Benchmark for UGeSe (I4/mmm)

Volume. Calculations give 22.19 Å³/atom with HSE, 19.91 Å³/atom with DFT-LDA, 20.38 Å³/atom with GGA-PBEsol, 22.61 Å³/atom with r²SCAN, 21.62 Å³/atom with MACE-MPA-0 (machine-learned potential) and 21.58 Å³/atom with PET-OMat-S (machine-learned potential). In the lab it is 21.87 Å³/atom (diffraction).

Lattice constant c. Calculations give 16.05 Å with GGA-PBEsol. Experiment gives 16.969 Å (diffraction) and 16.966 Å (X-ray powder diffraction).

Lattice constant a. Calculations give 3.902 Å with GGA-PBEsol. In the lab it is 3.933 Å (UGeTe type, X-ray powder diffraction), 3.932 Å (X-ray powder diffraction) and 3.932 Å (diffraction).